Simulation summary

| Crystal | Space group | System | experimental value | Theory | Result |
|---|---|---|---|---|---|
| Sb4As3I3 | C2/m | - | - | PBE+D3(BJ) | a 21.27 angstrom; length of lattice vector b 4.023 angstrom; c 6.932 angstrom; density 6.124 g/cm3; average nearest-neighbour interatomic distance 2.803 angstrom; lattice angle β of the conventional cell 92.57 ° |
| Fe3Co10Pt | P3m1 | +2% biaxial strain in the (0001) plane | - | DFT-PBEsol | a 2.559 angstrom; c 27.96 angstrom; density 9.971 g/cm3; average nearest-neighbour interatomic distance 2.448 angstrom; shortest center-to-vertex distance in the Co coordination polyhedron 2.409 angstrom; d_max from Co to its first coordination shell 2.655 angstrom |
| rhombohedral MoSeTe | R3m | -1% biaxial strain parallel to (0001) | - | PBE+D3(BJ) | a 3.356 angstrom; c 19.81 angstrom; density 7.800 g/cm3; average nearest-neighbour interatomic distance 2.587 angstrom; shortest center-to-vertex distance in the Te coordination polyhedron 2.700 angstrom; d_max from Te to its first coordination shell 2.700 angstrom |
| monoclinic HfZr2Ti3N6 | Cm | +1.5% biaxial strain parallel to (001) | - | DFT-r2SCAN | a 16.39 angstrom; length of lattice vector b 3.173 angstrom; c 5.393 angstrom; density 7.410 g/cm3; average nearest-neighbour interatomic distance 2.169 angstrom; shortest center-to-vertex distance in the N coordination polyhedron 2.087 angstrom |
| orthorhombic Ag2CuSn | Pmm2 | -1% biaxial strain parallel to (001) | - | DFT-PBE | a 4.671 angstrom; length of lattice vector b 5.927 angstrom; c 5.135 angstrom; density 9.297 g/cm3; average nearest-neighbour interatomic distance 2.873 angstrom; shortest center-to-vertex distance in the Cu coordination polyhedron 2.865 angstrom |
| trigonal GeSSe | P-3m1 | - | GeSSe (β): density 3.6 g/cm³ (phase obtained by shock compression) | PBE+D3(BJ) | a 3.497 angstrom; c 11.73 angstrom; density 4.910 g/cm3; average nearest-neighbour interatomic distance 2.493 angstrom; shortest center-to-vertex distance in the Se coordination polyhedron 2.542 angstrom; d_max from Se to its first coordination shell 2.542 angstrom |
| tetragonal CoNi3Si8 | P4/mmm | -1% biaxial strain parallel to (001) | - | DFT-PBE | a 3.796 angstrom; c 10.92 angstrom; density 4.850 g/cm3; average nearest-neighbour interatomic distance 2.323 angstrom; shortest center-to-vertex distance in the Co coordination polyhedron 2.317 angstrom; d_max from Co to its first coordination shell 2.317 angstrom |
| monoclinic Na2Mn2Nb4O13 | C2/m | - | - | PBE+U | a 16.34 angstrom; length of lattice vector b 3.858 angstrom; c 9.769 angstrom; lattice angle β of the conventional cell 98.00 ° |
| trigonal LiGaO2 | P3m1 | - | LiGaO2 (orthorhombic, point group mm2, Pna21): density 4.187 g/cm³ (single crystal) | DFT-PBE | a 3.159 angstrom; c 5.195 angstrom; density 4.020 g/cm3; average nearest-neighbour interatomic distance 1.857 angstrom |
| orthorhombic K4VBi2 | Cmcm | - | - | DFT-PBE | a 6.364 angstrom; length of lattice vector b 10.56 angstrom; c 17.84 angstrom |
| orthorhombic Mn3Fe5 | Cmm2 | pressurized to 3 GPa | - | DFT-PBEsol | a 2.752 angstrom; length of lattice vector b 3.901 angstrom; c 15.77 angstrom; density 8.712 g/cm3; average nearest-neighbour interatomic distance 2.379 angstrom; shortest center-to-vertex distance in the Fe coordination polyhedron 2.387 angstrom |
| rhombohedral boron subnitride B13N2 | - | pressurized to 8 GPa | B13N2 (R-3m) at ambient pressure: a = 5.446, c = 12.265 Å (297 K, diffraction), density 2.666 g/cm³ | DFT-r2SCAN | a 5.428 angstrom; c 12.25 angstrom; density 2.686 g/cm3; average nearest-neighbour interatomic distance 1.581 angstrom |
| monoclinic Ni2GeSi | Pm | - | - | DFT-PBE | a 5.785 angstrom; length of lattice vector b 3.219 angstrom; c 8.113 angstrom; density 7.196 g/cm3; average nearest-neighbour interatomic distance 2.367 angstrom; lattice angle β of the conventional cell 92.18 ° |
| CaWO4 | I41/a | -1% biaxial strain in the (001) plane | unstrained CaWO4 (scheelite, I41/a): a = 5.242, c = 11.372 Å (298 K, X-ray diffraction), density 6.1 g/cm³ (single crystal) | DFT-PBE | a 5.243 angstrom; c 11.58 angstrom; density 6.008 g/cm3; average nearest-neighbour interatomic distance 1.909 angstrom; shortest center-to-vertex distance in the O coordination polyhedron 1.797 angstrom; d_max from O to its first coordination shell 1.797 angstrom |
| cubic Si8Ge7C | F-43m | - | - | DFT-PBEsol | a 10.82 angstrom; density 3.905 g/cm3; average nearest-neighbour interatomic distance 2.262 angstrom |
| CrTiCN | Cm | +1.2% biaxial strain in the (001) plane | - | DFT-PBEsol | a 5.122 angstrom; length of lattice vector b 3.027 angstrom; c 5.022 angstrom; density 5.729 g/cm3; average nearest-neighbour interatomic distance 2.066 angstrom; shortest center-to-vertex distance in the Cr coordination polyhedron 2.035 angstrom |
| tetragonal La4InSnGe4 | P4/m | - | - | DFT-PBE | a 7.740 angstrom; c 4.459 angstrom; density 6.711 g/cm3; average nearest-neighbour interatomic distance 2.903 angstrom |
| monoclinic Co4Pb2O9F2 | C2/m | - | - | PBE+U | a 14.35 angstrom; length of lattice vector b 3.870 angstrom; c 10.12 angstrom; lattice angle β of the conventional cell 134.8 ° |
| hexagonal Cu2InAlO4 | P-6m2 | uniaxially strained by +1% along [0001] | - | DFT-PBEsol | a 3.057 angstrom; c 23.31 angstrom; density 5.860 g/cm3; average nearest-neighbour interatomic distance 1.904 angstrom; shortest center-to-vertex distance in the Cu coordination polyhedron 1.847 angstrom; d_max from Cu to its first coordination shell 1.857 angstrom |
| trigonal InGaPAs | P3m1 | pressurized to 3 GPa | - | DFT-PBEsol | a 3.995 angstrom; c 6.663 angstrom; density 5.237 g/cm3; average nearest-neighbour interatomic distance 2.436 angstrom; shortest center-to-vertex distance in the P coordination polyhedron 2.407 angstrom; d_max from P to its first coordination shell 2.513 angstrom |
| tetragonal FeCo2NiSi8 | P4/mmm | pressurized to 4 GPa | - | DFT-PBEsol | a 5.293 angstrom; c 5.293 angstrom; density 5.118 g/cm3; average nearest-neighbour interatomic distance 2.284 angstrom |
| orthorhombic BaGdAuSe3 | Cmcm | - | a = 4.212, b = 14.036, c = 10.657 Å (diffraction, on the paper's own axes) | PBE+U | a 4.276 angstrom; length of lattice vector b 14.30 angstrom; c 10.85 angstrom |
| tetragonal Pb2ZrTiO6 | I4mm | - | - | DFT-PBEsol | a 5.669 angstrom; c 8.296 angstrom; density 8.090 g/cm3; average nearest-neighbour interatomic distance 2.051 angstrom |
| rhombohedral Zr2Rh2BiSb | R3m | - | - | DFT-PBE | a 4.510 angstrom; c 22.16 angstrom; density 9.177 g/cm3; average nearest-neighbour interatomic distance 2.730 angstrom; shortest center-to-vertex distance in the Bi coordination polyhedron 2.784 angstrom; d_max from Bi to its first coordination shell 2.806 angstrom |